Computed values

Calculations on the (100) surface of TiGeSi [Fdd2] (6.2 Å film) with DFT-PBE yield a work function of 4.01 eV.

Calculations on a neutral vacancy on the Ta sublattice in TaB (tantalum monoboride) [#225] (32-atom host supercell) with DFT-PBEsol yield a mean outward shift of the defect site's first shell of neighbours of -0.035 Å and a largest shift of a host atom of 0.035 Å.

With DFT-PBEsol, we obtain for Lu₃Pt₂NiBi₃ [#44] (remark: doubtful) a shear modulus (Hill average) of 46.82 GPa, a Young's modulus (Hill average) of 121.7 GPa, a Poisson's ratio (Hill average) of 0.299, a longitudinal speed of sound in a polycrystal of 3.550 km/s, a transverse speed of sound in a polycrystal of 1.900 km/s and an elastic Debye temperature of 222.9 K.

With AM05, we obtain for BaTiO₃ (BTO) [#221] a volume of 12.7 Å³/atom. Experimentally, it has a volume of 12.86 Å³/atom (diffraction).